At the r²SCAN level, monoclinic Mo₂TiSi₃Ge₃ (C2) shows a density of 6.956 g/cm³, a mean distance to the nearest neighbour of 2.564 Å, a lattice constant a of 4.786 Å, a lattice constant b of 8.237 Å, a lattice constant c of 6.563 Å and a β of the conventional cell of 90.11 °.
At the r²SCAN level, monoclinic Cs₈AgAu₃Bi₄ intermetallic (C2/m) shows a density of 6.058 g/cm³, a mean distance to the nearest neighbour of 3.220 Å, a lattice constant a of 16.78 Å, a lattice constant b of 11.90 Å, a lattice constant c of 8.158 Å and a β of the conventional cell of 119.1 °.
At the r²SCAN level, monoclinic ordered Hf₁.₅Zr₀.₅Ni₃ (Cm) shows a density of 10.90 g/cm³, a mean distance to the nearest neighbour of 2.441 Å, a lattice constant a of 8.496 Å, a lattice constant b of 4.932 Å, a lattice constant c of 7.115 Å and a β of the conventional cell of 90.10 °.
At the HSE06 level, orthorhombic Ca₃PClIBr (Pmmm) shows a density of 3.116 g/cm³, a mean distance to the nearest neighbour of 2.890 Å, a lattice constant a of 5.744 Å, a lattice constant b of 5.995 Å, a lattice constant c of 6.088 Å and a mean distance from Br to its 4 nearest neighbours of 2.958 Å.
According to HSE06, zircon-type VScO₄ (I4₁/amd) has a density of 3.773 g/cm³, a mean distance to the nearest neighbour of 1.768 Å, a lattice constant a of 6.788 Å, a lattice constant c of 6.109 Å and a mean distance from Sc to its 8 nearest neighbours of 2.251 Å. As measured, VScO4 (I41/amd) has a density of 3600 kg/m³ and a = 6.78, c = 6.135 Å (powder).
At the r²SCAN+D3(BJ) level, Nb5Se2 (I4/mmm) shows a density of 7.946 g/cm³, a mean distance to the nearest neighbour of 2.732 Å and a mean distance from Se to its 6 nearest neighbours of 2.794 Å.
At the PBEsol level, orthorhombic hafnium tungsten palladium silicide (HfWPd₂Si₂) (Pmn2₁) shows a density of 11.76 g/cm³, a mean distance to the nearest neighbour of 2.484 Å, a lattice constant a of 3.729 Å, a lattice constant b of 6.416 Å, a lattice constant c of 7.450 Å and a mean distance from W to its 15 nearest neighbours of 2.957 Å.
At the r²SCAN level, LaHO2 (P21/m) shows a density of 5.335 g/cm³, a mean distance to the nearest neighbour of 1.684 Å, a lattice constant a of 4.443 Å, a lattice constant b of 3.935 Å, a lattice constant c of 6.413 Å and a β of the conventional cell of 107.3 °. In the lab, it shows a density of 5360 kg/m³, or 5.36 g/cm³ (monoclinic).
According to PBEsol, orthorhombic FeCo₄Pd₃Pt₂ intermetallic (Pmmm) has a density of 12.91 g/cm³, a mean distance to the nearest neighbour of 2.614 Å, a lattice constant a of 2.644 Å, a lattice constant b of 3.678 Å, a lattice constant c of 13.24 Å and a mean distance from Pt to its 12 nearest neighbours of 2.624 Å.
At the r²SCAN level, triclinic Pb₆TeSe₃Br₄ (P1) shows a density of 6.373 g/cm³, a mean distance to the nearest neighbour of 2.986 Å, a lattice constant a of 7.645 Å, a lattice constant b of 8.835 Å, a lattice constant c of 9.083 Å and a mean distance from Te to its 5 nearest neighbours of 3.165 Å.
According to HSE06, monoclinic ordered Mg₀.₅Cd₀.₅Te₀.₅Se₀.₅ (Cc) has a density of 4.614 g/cm³, a mean distance to the nearest neighbour of 2.660 Å, a lattice constant a of 8.876 Å, a lattice constant b of 8.874 Å, a lattice constant c of 7.675 Å and a β of the conventional cell of 125.2 °.
According to r²SCAN, RbKMgSnTe4 (I222) has a density of 4.477 g/cm³, a mean distance to the nearest neighbour of 3.012 Å, a lattice constant a of 7.353 Å, a lattice constant b of 8.848 Å, a lattice constant c of 8.871 Å and a mean distance from K to its 10 nearest neighbours of 3.750 Å.
According to r²SCAN+D3(BJ), monoclinic ordered Bi₂Te₂Se₀.₅S₀.₅ (P2/m) has a density of 7.470 g/cm³, a mean distance to the nearest neighbour of 3.032 Å, a lattice constant a of 7.411 Å, a lattice constant b of 4.277 Å, a lattice constant c of 10.51 Å and a β of the conventional cell of 103.6 °.
According to r²SCAN, hexagonal Fe₃Ti₃AsP₂ (P6̄2m) has a density of 6.619 g/cm³, a mean distance to the nearest neighbour of 2.367 Å, a lattice constant a of 5.950 Å, a lattice constant c of 3.666 Å, a mean distance from P to its 9 nearest neighbours of 2.449 Å and a mean distance from As to its 9 nearest neighbours of 2.442 Å.
According to HSE06+D3, monoclinic Sn₃S₅Se (Cm) has a density of 4.578 g/cm³, a mean distance to the nearest neighbour of 2.568 Å, a lattice constant a of 13.86 Å, a lattice constant b of 3.677 Å, a lattice constant c of 8.853 Å and a β of the conventional cell of 106.7 °.
At the r²SCAN level, monoclinic Ru₅Ni₂Pt intermetallic (Cm) shows a density of 12.95 g/cm³, a mean distance to the nearest neighbour of 2.583 Å, a lattice constant a of 9.226 Å, a lattice constant b of 5.254 Å, a lattice constant c of 4.610 Å and a β of the conventional cell of 110.2 °.
At the HSE06 level, spinel Al₂CdO₄ shows a density of 5.224 g/cm³, a mean distance to the nearest neighbour of 1.962 Å, a lattice constant a of 8.367 Å and a mean distance from Al to its 6 nearest neighbours of 1.938 Å.
According to r²SCAN, cubic Pt₃S₂O₂ (P4₂32) has a density of 9.860 g/cm³, a mean distance to the nearest neighbour of 2.165 Å, a lattice constant a of 6.123 Å, a mean distance from O to its 3 nearest neighbours of 2.165 Å and a mean distance from S to its 3 nearest neighbours of 2.165 Å.
At the r²SCAN level, monoclinic Nb₂Mo₄IrRh intermetallic (Pm) shows a density of 11.33 g/cm³, a mean distance to the nearest neighbour of 2.574 Å, a mean distance from Ir to its 12 nearest neighbours of 2.808 Å and a mean distance from Rh to its 12 nearest neighbours of 2.811 Å.
At the PBEsol level, Zn5Cd3Hg2Se2Te8 (Pm) shows a density of 6.280 g/cm³, a mean distance to the nearest neighbour of 2.633 Å, a lattice constant a of 7.588 Å, a lattice constant b of 4.379 Å, a lattice constant c of 18.05 Å and a β of the conventional cell of 98.29 °.
According to PBEsol, orthorhombic Mn₄Co₃CuZn₈ intermetallic (Fmmm) has a density of 8.296 g/cm³, a mean distance to the nearest neighbour of 2.544 Å, a lattice constant a of 7.208 Å, a lattice constant b of 10.41 Å, a lattice constant c of 10.49 Å and a mean distance from Co to its 12 nearest neighbours of 2.574 Å.
At the HSE06 level, rhombohedral Ta₃SrBa₃NaO₁₂ (R3̄m) shows a density of 7.469 g/cm³, a mean distance to the nearest neighbour of 2.159 Å, a lattice constant a of 11.62 Å, a lattice constant c of 7.177 Å, a mean distance from Ba to its 12 nearest neighbours of 2.922 Å and a mean distance from Sr to its 12 nearest neighbours of 2.894 Å.
At the r²SCAN level, rhombohedral ordered Ba₀.₃₇₅Ca₀.₁₂₅Sr₀.₅Cd (R3m) shows a density of 4.348 g/cm³, a mean distance to the nearest neighbour of 3.175 Å, a lattice constant a of 9.976 Å, a lattice constant c of 22.62 Å, a mean distance from Ba to its 7 nearest neighbours of 3.680 Å and a mean distance from Ca to its 7 nearest neighbours of 3.475 Å.
According to PBEsol, monoclinic AgAu₃Sn intermetallic (Cm) has a density of 15.08 g/cm³, a mean distance to the nearest neighbour of 2.877 Å, a mean distance from Ag to its 12 nearest neighbours of 2.939 Å and a mean distance from Au to its 12 nearest neighbours of 2.941 Å.
According to r²SCAN, monoclinic Ni₂Co₂Ir₄Al₅Sc₃ (Pm) has a density of 9.444 g/cm³, a mean distance to the nearest neighbour of 2.580 Å, a lattice constant a of 7.438 Å, a lattice constant b of 4.293 Å, a lattice constant c of 7.447 Å and a β of the conventional cell of 109.6 °.
According to PBEsol, monoclinic yttrium scandium oxide (Y₄Sc₂O₉) (P2₁/c) has a density of 4.622 g/cm³, a mean distance to the nearest neighbour of 2.069 Å, a lattice constant a of 7.194 Å, a lattice constant b of 10.75 Å, a lattice constant c of 11.39 Å and a β of the conventional cell of 105.9 °.
At the PBEsol level, orthorhombic GaCd₂LiSe₂S₂ (Fmm2) shows a density of 4.541 g/cm³, a mean distance to the nearest neighbour of 2.411 Å, a lattice constant a of 8.256 Å, a lattice constant b of 8.296 Å, a lattice constant c of 11.18 Å and a mean distance from S to its 4 nearest neighbours of 2.457 Å.
According to r²SCAN, hexagonal Y₃Sc₃RhPb₂ intermetallic (P6̄2m) has a density of 6.636 g/cm³, a mean distance to the nearest neighbour of 2.991 Å, a lattice constant a of 7.890 Å, a lattice constant c of 4.266 Å and a mean distance from Pb to its 9 nearest neighbours of 3.187 Å.
At the r²SCAN level, Li2MgSnSe2S2 (Pc) shows a density of 3.280 g/cm³, a mean distance to the nearest neighbour of 2.448 Å, a lattice constant a of 6.599 Å, a lattice constant b of 7.048 Å, a lattice constant c of 10.55 Å and a β of the conventional cell of 128.6 °.
At the r²SCAN level, NbC (Amm2) shows a density of 7.513 g/cm³, a mean distance to the nearest neighbour of 2.273 Å and a mean distance from C to its 6 nearest neighbours of 2.273 Å. Experimentally, NbC (rock-salt, Fm-3m) has a density of 7.6 g/cm³.
At the r²SCAN level, monoclinic Sn₂Si₅C (Pm) shows a density of 3.941 g/cm³, a mean distance to the nearest neighbour of 2.201 Å, a lattice constant a of 6.695 Å, a lattice constant b of 3.874 Å, a lattice constant c of 6.765 Å and a β of the conventional cell of 110.6 °.
At the r²SCAN+D3(BJ) level, monoclinic aluminum telluride (AlTe) (C2/m) shows a density of 4.096 g/cm³, a mean distance to the nearest neighbour of 2.609 Å and a mean distance from Al to its 4 nearest neighbours of 2.641 Å.